| Compound | Space group | Case | Theory | Remark | Result | experiment |
|---|---|---|---|---|---|---|
| CuAgGa4As2S4 | C222 | - | PET-MAD-S 1.6 (machine-learned potential) | - | shear modulus (Hill average) 29.96 GPa; Young's modulus (Hill average) 78.24 GPa; highest zone-centre vibration of the computed cell 329.6 cm⁻¹; energy of mixing from CuGa2AsS2 and AgGa2AsS2 in the I-4m2 structure 6.141 meV/atom; Poisson's ratio (Hill average) 0.306; longitudinal speed of sound in a polycrystal 4.735 km/s | - |
| Li6SbAs | P-3m1 | 2 + 2 superlattice | PET-OMAD-S (machine-learned potential) | - | shear modulus (Hill average) 26.01 GPa; Young's modulus (Hill average) 61.01 GPa; Poisson's ratio (Hill average) 0.173; longitudinal speed of sound in a polycrystal 4.827 km/s; transverse speed of sound in a polycrystal 3.036 km/s; elastic Debye temperature 383.0 K | - |
| HfNb₃CN₃ | Pm-3m | - | PET-OMAD-S (machine-learned potential) | - | shear modulus (Hill average) 157.5 GPa; Young's modulus (Hill average) 397.7 GPa; elastic constant C11 614.5 GPa; elastic constant C12 111.4 GPa; elastic constant C44 114.0 GPa; Poisson's ratio (Hill average) 0.263 | - |
| CeSn₃O₈ | Pm-3m | - | MACE-MPA-0 (machine-learned potential) | doubtful: the cell is unstable against strain in DFT | shear modulus (Hill average) 43.81 GPa; Young's modulus (Hill average) 121.0 GPa; Poisson's ratio (Hill average) 0.381 | - |
| L10 PdCu | P4/mmm | - | PET-OMAD-S (machine-learned potential) | - | shear modulus (Hill average) 47.60 GPa; Young's modulus (Hill average) 130.5 GPa; energy relative to the CsCl type structure 0.33 meV/atom; Poisson's ratio (Hill average) 0.370 | - |
| Pb₄CdSTe₄ | R-3m | - | PET-OMAD-S (machine-learned potential) | - | shear modulus (Hill average) 16.56 GPa; Young's modulus (Hill average) 44.24 GPa; elastic constant C11 64.34 GPa; elastic constant C12 31.19 GPa; elastic constant C13 38.49 GPa; elastic constant C33 58.24 GPa | - |
| ScInAl2N4 | P2/m | - | r2SCAN | - | shear modulus (Hill average) 152.4 GPa; Young's modulus (Hill average) 374.8 GPa; Poisson's ratio (Hill average) 0.229; longitudinal speed of sound in a polycrystal 8.864 km/s; transverse speed of sound in a polycrystal 5.253 km/s | - |
| Zn₂HgSTe₂ | Imm2 | - | PBEsol | - | shear modulus (Hill average) 20.72 GPa; Young's modulus (Hill average) 55.05 GPa; Poisson's ratio (Hill average) 0.328; longitudinal speed of sound in a polycrystal 3.565 km/s; transverse speed of sound in a polycrystal 1.803 km/s | - |
| Ba₂CdSe₂F₂ | P-4m2 | - | PET-MAD-S 1.6 (machine-learned potential) | - | shear modulus (Hill average) 25.03 GPa; Young's modulus (Hill average) 63.59 GPa; elastic constant C11 89.82 GPa; elastic constant C12 18.53 GPa; elastic constant C13 35.11 GPa; elastic constant C33 59.92 GPa | - |
| ordered Sc₀.₄In₀.₄Al₀.₂N | R3m | - | MACE-MPA-0 (machine-learned potential) | - | shear modulus (Hill average) 103.8 GPa; Young's modulus (Hill average) 263.3 GPa; elastic constant C11 368.5 GPa; elastic constant C12 138.7 GPa; elastic constant C13 92.36 GPa; elastic constant C33 330.0 GPa | - |
| Ni₄Mn₃Cu | Fmm2 | - | PET-OMat-S (machine-learned potential) | - | shear modulus (Hill average) 60.01 GPa; Young's modulus (Hill average) 151.4 GPa; highest zone-centre vibration of the computed cell 310.0 cm⁻¹; Poisson's ratio (Hill average) 0.261; longitudinal speed of sound in a polycrystal 4.780 km/s; transverse speed of sound in a polycrystal 2.718 km/s | - |
| Sc₂O₂S | P-3m1 | - | PET-OMat-S+D3(BJ) (machine-learned potential) | - | shear modulus (Hill average) 74.85 GPa; Young's modulus (Hill average) 191.0 GPa; elastic constant C11 235.8 GPa; elastic constant C12 101.9 GPa; elastic constant C13 94.50 GPa; elastic constant C33 225.6 GPa | - |
| Cd2MgZn3Te6 | P1 | - | PET-OMat-S (machine-learned potential) | - | shear modulus (Hill average) 16.78 GPa; Young's modulus (Hill average) 43.82 GPa; highest zone-centre vibration of the computed cell 249.0 cm⁻¹; energy of mixing from CdZn2Te3 and CdMg2Te3 in the Cc structure 3.937 meV/atom; Poisson's ratio (Hill average) 0.306; longitudinal speed of sound in a polycrystal 3.410 km/s | - |
| ordered Al₀.₁₂₅In₀.₇₅Ga₀.₁₂₅N | P3m1 | - | PBEsol | - | shear modulus (Hill average) 60.21 GPa; Young's modulus (Hill average) 158.8 GPa; elastic constant C11 226.7 GPa; elastic constant C12 106.9 GPa; elastic constant C13 94.38 GPa; elastic constant C33 267.8 GPa | - |
| Ti3Zn2Si | P4/mmm | - | SevenNet-0 (machine-learned potential) | - | shear modulus (Hill average) 41.18 GPa; Young's modulus (Hill average) 108.9 GPa; elastic constant C11 144.2 GPa; elastic constant C12 94.29 GPa; elastic constant C13 69.00 GPa; elastic constant C33 167.1 GPa | - |
| Cs3VO2S2 | Imm2 | - | PET-OMat-S (machine-learned potential) | - | shear modulus (Hill average) 5.73 GPa; Young's modulus (Hill average) 14.73 GPa; Poisson's ratio (Hill average) 0.285; longitudinal speed of sound in a polycrystal 2.457 km/s; transverse speed of sound in a polycrystal 1.347 km/s; elastic Debye temperature 135.6 K | - |
| ordered InP₀.₅As₀.₃₇₅Sb₀.₁₂₅ | P3m1 | - | PBEsol | - | shear modulus (Hill average) 26.38 GPa; Young's modulus (Hill average) 68.73 GPa; elastic constant C11 95.30 GPa; elastic constant C12 43.68 GPa; elastic constant C13 32.65 GPa; elastic constant C33 113.8 GPa | - |
| Mg3HgO4 | Cmmm | - | PBEsol | - | shear modulus (Hill average) 61.26 GPa; Young's modulus (Hill average) 161.7 GPa; Poisson's ratio (Hill average) 0.320; longitudinal speed of sound in a polycrystal 5.960 km/s; transverse speed of sound in a polycrystal 3.067 km/s | - |
| trigonal BaSi₂ | P-3m1 | - | PET-OMAD-S (machine-learned potential) | - | shear modulus (Hill average) 33.72 GPa; Young's modulus (Hill average) 83.19 GPa; elastic constant C11 106.2 GPa; elastic constant C12 36.07 GPa; elastic constant C13 32.98 GPa; elastic constant C33 65.39 GPa | - |
| β-SnTe | - | - | r2SCAN | - | shear modulus (Hill average) 30.73 GPa; Young's modulus (Hill average) 74.80 GPa; elastic constant C11 126.5 GPa; elastic constant C12 2.81 GPa; elastic constant C44 18.45 GPa; Poisson's ratio (Hill average) 0.217 | shear modulus = 19.7 GPa (ultrasonic pulse echo), Young's modulus = 51.2 GPa (ultrasonic pulse echo), C11 = 112.5 GPa (298 K), C12 = 2.1 GPa (cubic, 293 K), C44 = 9.7 GPa (rock salt, 293 K), Poisson's ratio = 0.267 (isotropic average of measured elastic constants) |
| KBa₂BiO | P4/mmm | - | MACE-MPA-0 (machine-learned potential) | - | shear modulus (Hill average) 21.07 GPa; Young's modulus (Hill average) 53.29 GPa; elastic constant C11 65.04 GPa; elastic constant C12 29.77 GPa; elastic constant C13 20.89 GPa; elastic constant C33 66.92 GPa | - |
| Lu₂Se₃ | C2/m | - | PET-OMAD-S (machine-learned potential) | - | shear modulus (Hill average) 21.41 GPa; Young's modulus (Hill average) 53.03 GPa; Poisson's ratio (Hill average) 0.238; longitudinal speed of sound in a polycrystal 2.895 km/s; transverse speed of sound in a polycrystal 1.696 km/s; elastic Debye temperature 188.5 K | - |
| wulfenite (PbMoO₄) | I4₁/a | - | PBEsol | - | shear modulus (Hill average) 26.71 GPa; Young's modulus (Hill average) 71.62 GPa; elastic constant C11 114.0 GPa; elastic constant C12 70.06 GPa; elastic constant C13 54.02 GPa; elastic constant C33 96.28 GPa | shear modulus = 24 GPa, Young's modulus = 66 GPa, C11 = 108 GPa (experiment of Gabrielyan 1975), C12 = 68 GPa (ultrasound velocities), C13 = 50.7 GPa (single crystal, 293 K), C33 = 91.7 GPa (experiment of Coquin 1971) |
| YInSSe | R3m | - | SevenNet-0 (machine-learned potential) | - | shear modulus (Hill average) 15.13 GPa; Young's modulus (Hill average) 39.82 GPa; elastic constant C11 64.98 GPa; elastic constant C12 24.34 GPa; elastic constant C13 22.34 GPa; elastic constant C33 57.54 GPa | - |